Calculated properties

titanium disulfide (P4$_{2}$/mnm, No. 136) was studied in PET-OMAD-S (machine-learned potential) (remark: without LO-TO splitting), where its highest zone-center phonon frequency equals 398 cm⁻¹.

ordered Sc$_{0.5}$Al$_{0.5}$N (P-4m2, No. 115) (-1% (001) biaxial strain) was studied in GW (G0W0@HSE06), where its calculated smallest direct gap equals 4.728 eV.

hexagonal diamond Si (P63/mmc) (+1% biaxial strain in the (11-20) plane) was studied in LDA, where its volume equals 20 Å³ per atom. As measured, unstrained Si (Fd-3m) has a volume of 20.02 Å³/atom (298 K, diffraction).

PbZnSSe (P3m1, No. 156) was studied in HSEsol, where its calculated band gap equals 1.9 eV.

TiPdAuIn (F-43m, No. 216) (constrained to the TiPdCuIn lattice) was studied in HSE06, where its calculated band gap equals 0.0 eV.

Within r2SCAN, In$_{3}$Se$_{2}$S$_{2}$ (C2/m, No. 12) (-1.5% (001) biaxial strain) is found to have a lattice constant a of 12.72 Å, a lattice constant b of 3.828 Å, a lattice constant c of 6.841 Å, a density of 5.708 g/cm³, a mean distance to the nearest neighbour of 2.692 Å and a shortest distance from In to its first shell of neighbours of 2.688 Å.

Within PBEsol, TaNi$_{6}$Si$_{4}$ (P-6m2, No. 187) is found to have a calculated band gap of 0.0 eV.

2H-WSe2 (P63/mmc) (+2.25% shear strain between [1-100] and [11-20]) was studied in LDA, where its energy relative to the unstrained cell equals 2.619 meV/atom and its shear stress equals 1.896 GPa.

Within optB88-vdW, ordered AuPSe$_{1.5}$S$_{0.5}$ (Cm, No. 8) is found to have a calculated band gap of 0.0 eV.

KAlSeTe (I2$_{1}$2$_{1}$2$_{1}$, No. 24) was studied in r2SCAN, where its mean electron effective mass equals 0.28 electron masses.

Within PBEsol+D3, LiGaSSe (I212121) (-3% biaxial strain in the (010) plane) is found to have a lowest optical phonon at the zone centre (negative if imaginary) of 78.85 cm⁻¹.

Within PBEsol, NbO (Pm-3m) (+1% uniaxial strain along [111], other dimensions held) is found to have a density of states within about 0.2 eV of the Fermi level of 0.379 states/eV per atom, an energy relative to the unstrained cell of 1.572 meV/atom and a uniaxial stress, positive in tension of 4.054 GPa.

Within HSE06, In$_{3}$Ga$_{4}$P$_{6}$As (R3m, No. 160) is found to have a volume of 23 Å³ per atom.

Within Stillinger-Weber (force field), ordered HgSe$_{0.5}$Te$_{0.5}$ (P3m1, No. 156) (under uniaxial strain of +2.25% in the [1-100] direction) (remark: without LO-TO splitting) is found to have a highest zone-center phonon frequency of 206 cm⁻¹.

VNb$_{2}$Pt (P4$_{2}$/mmc, No. 131) was studied in MS1 (remark: doubtful: it includes the strain energy of another functional's geometry), where its formation energy equals -0.5 eV per atom.

Within r2SCAN, Ag$_{3}$Cu (Pmm2, No. 25) is found to have a volume of 16 Å³ per atom.

GeSiC (P3m1, No. 156) (pressurized to 9 GPa) was studied in r2SCAN, where its lattice constant a equals 3.270 Å, its lattice constant c equals 8.553 Å, its density equals 4.726 g/cm³, its mean distance to the nearest neighbour equals 1.932 Å, its shortest distance from Ge to its first shell of neighbours equals 1.943 Å and its longest distance from Ge to its first shell of neighbours equals 1.997 Å.

Within HSE06, Sc$_{2}$Au$_{4}$ZnGa (P4/mmm, No. 123) (constrained to the Sc$_{2}$Rh$_{4}$ZnGa lattice) is found to have a calculated band gap of 0.0 eV.

Within r2SCAN, NaLi$_{2}$Se$_{8}$S (Imm2, No. 44) is found to have a calculated band gap of 0.0 eV.

Within OFR2, Ga$_{4}$Sn (C2/m, No. 12) is found to have a volume of 20 Å³ per atom.

CaMg$_{2}$Se$_{3}$ (P-3m1, No. 164) (constrained to the CaMg$_{2}$S$_{3}$ lattice) was studied in r2SCAN, where its mean distance to the nearest neighbour equals 2.654 Å and its mean distance from the Se site to its 6 nearest neighbours equals 2.685 Å.

Within HSE06, Ba$_{2}$CdTeO$_{6}$ (R-3, No. 148) (+3.6% (0001) biaxial strain) is found to have a calculated smallest direct gap of 2.667 eV. Experiment gives unstrained Ba2CdTeO6 (I4/m) a band gap of 3.3 eV (powder, diffuse reflectance).

Ti$_{2}$TaAl$_{5}$ (Pmmm, No. 47) was studied in SCAN, where its formation energy equals -0.4 eV per atom.

Within PET-OMat-S (machine-learned potential), TiCuSi2 (P4/nmm) is found to have a lowest optical phonon at the zone centre (negative if imaginary) of 140.3 cm⁻¹.

Ga$_{2}$Al$_{2}$BAs$_{5}$ (R3m, No. 160) was studied in r2SCAN, where its formation energy equals -0.3 eV per atom.

Within SOGGA, zinc-blende BP (F-43m) (-3.6% biaxial strain in the (111) plane, other dimensions held) is found to have an energy relative to the unstrained cell of 47.73 meV/atom and a mean in-plane stress, positive in tension of -19.81 GPa.

Within r2SCAN, ordered LuHf$_{0.5}$Zr$_{0.5}$NO$_{2}$ (C2, No. 5) is found to have a density of 9.161 g/cm³, a mean distance to the nearest neighbour of 2.125 Å, a lattice constant a of 9.815 Å, a lattice constant b of 5.737 Å, a lattice constant c of 5.552 Å and a β of the conventional cell of 124.4 °.

beta-aluminum titanate was studied in PBEsol, where its static dielectric constant equals 14.

Within PET-OMAD-S (machine-learned potential), ordered Sn$_{0.1875}$Si$_{0.3125}$Ge$_{0.5}$ (R3m, No. 160) is found to have a formation energy of 0.1 eV per atom.

PbBi$_{2}$S$_{4}$ (R-3m, No. 166) was studied in rVV10, where its calculated smallest direct gap equals 0.622 eV.

ordered Zn$_{0.25}$Cd$_{0.75}$S (P6$_{3}$mc, No. 186) was studied in PBEsol, where its mean lattice thermal conductivity at 300 K equals 9.875 W/(m K), its lattice thermal conductivity across the c axis at 300 K equals 9.394 W/(m K), its lattice thermal conductivity along the c axis at 300 K equals 10.84 W/(m K) and its mean lattice thermal conductivity at 300 K with a single isotope of each element equals 10.32 W/(m K).

Within WC, Zr$_{4}$NiGe (I422, No. 97) is found to have a calculated band gap of 0.0 eV.